Calculated properties

FeCo6Pt7 (space group P4/mmm, No. 123), ε_biax = -0.5% in the (001) plane
functional: MACE-MPA-0 (machine-learned potential)
volume: 14 Å³/atom

HfWN2 (space group P-6m2, No. 187), ε_biax = -1% in the (10-10) plane
functional: SevenNet-l3i5 (machine-learned potential)
volume: 11 Å³/atom

fcc Pd, ε_biax = -3% in the (110) plane
functional: PBEsol
volume: 14 Å³/atom
expt.: unstrained Pd (Fm-3m): volume = 14.75 Å³/atom (diffraction)

CoPd3GeSi3 (space group Pm), at 4 GPa
functional: optB86b-vdW
volume: 14 Å³/atom

CdHg2S3 (space group Cm, No. 8), ε_biax = -3% in the (100) plane
functional: PET-MAD-S 1.6+D3(BJ) (machine-learned potential)
volume: 25 Å³/atom

TiWN (space group P3m1, No. 156)
functional: PBE
volume: 12 Å³/atom

ScN (space group P63/mmc)
functional: LDA
volume: 13 Å³/atom
expt.: ScN (Fm-3m): volume = 10.94 Å³/atom (diffraction)

V3InO6 (space group R3, No. 146)
functional: PBEsol
volume: 11 Å³/atom

SiC3 (space group R3m, No. 160), ε_biax = -0.75% in the (0001) plane
functional: SevenNet-0 (machine-learned potential)
volume: 8 Å³/atom

AgCuAl2 (space group P4mm)
functional: EAM (force field)
volume: 16 Å³/atom

Ta2AsP (space group Imm2, No. 44), ε_biax = -3% in the (001) plane
functional: r2SCAN
volume: 16 Å³/atom

colquiriite LiCaAlF6
functional: SevenNet-l3i5 (machine-learned potential)
volume: 12 Å³/atom
expt.: volume = 11.63 Å³/atom (diffraction)

Ti3Al5 (space group Pmmm, No. 47), under uniaxial strain of -1% in the [100] direction
functional: PBEsol
volume: 16 Å³/atom

SiSn (space group R3m, No. 160)
functional: GFN1-xTB (tight binding)
volume: 27 Å³/atom

Ti3C2Ge (space group P63/mmc), at 1.5 GPa
functional: r2SCAN
volume: 12 Å³/atom

rocksalt MgTe, initial structure: P3221
functional: LDA
volume: 25 Å³/atom
expt.: MgTe (P63mc): volume = 32.42 Å³/atom (diffraction)

Ta2NbN3 (space group P-62m), +3% uniaxial strain along [0001]
functional: SevenNet-l3i5 (machine-learned potential)
volume: 12 Å³/atom

YScSi (space group I4/mmm, No. 139)
functional: PBE
volume: 23 Å³/atom

CdBeSSe (space group P3m1, No. 156)
functional: PBE+D3(BJ)
volume: 20 Å³/atom

Ga2Al2Sb3As (space group R3m, No. 160)
functional: CHGNet 0.3.0 (machine-learned potential)
volume: 28 Å³/atom

zinc-blende ZnSe (space group F-43m)
functional: PBEsol+D3(BJ)
volume: 22 Å³/atom
expt.: volume = 22.76 Å³/atom (diffraction)

zincblende GaSb (space group F-43m, No. 216), pressure: 3 GPa
functional: PET-OMAD-S (machine-learned potential)
volume: 27 Å³/atom

IrInAs (space group F-43m, No. 216)
functional: PET-MAD-S 1.6 (machine-learned potential)
volume: 20 Å³/atom

Pd2AuIn (space group Fm-3m, No. 225), pressure: 10 GPa
functional: LAK
volume: 17 Å³/atom

Li3SbAs2Cl2 (space group Fmm2, No. 42), pressure: 3 GPa
functional: PBEsol
volume: 18 Å³/atom

KLaHf2O6 (space group P4/mmm, No. 123)
functional: PBEsol+D3(BJ)-ATM
volume: 13 Å³/atom

BaSr2Nb3O9 (space group P4/mmm, No. 123)
functional: PBE
volume: 14 Å³/atom

GeAs2STe3 (space group Imm2, No. 44), pressure: 3 GPa
functional: LDA
volume: 24 Å³/atom

Zn4S3Te (space group Cm, No. 8), pressure: 8 GPa
functional: Stillinger-Weber (force field)
volume: 20 Å³/atom

Sc2AlGaO6 (space group Cm, No. 8), ε_biax = -1.2% in the (010) plane
functional: PBE
volume: 11 Å³/atom

In2PSb (space group P-4m2, No. 115)
functional: PBE
volume: 25 Å³/atom

MgGa5P4 (space group R3m)
functional: GFN1-xTB (tight binding)
volume: 25 Å³/atom